Q: What does PBE give for LaYO3 (P3m1) (+2.4% biaxial strain in the (0001) plane, other dimensions held) (remark: doubtful)?
A: The hole effective mass m_h* harmonically averaged over directions is 1.274 m_e.

Task: estimate the PBEsol result for yttrium (R-3m) (at 6 GPa).
Answer: V/N 27.4 Å³/atom
Measurements on Y (P63/mmc) at ambient pressure find a volume of 33.18 Å³/atom (diffraction).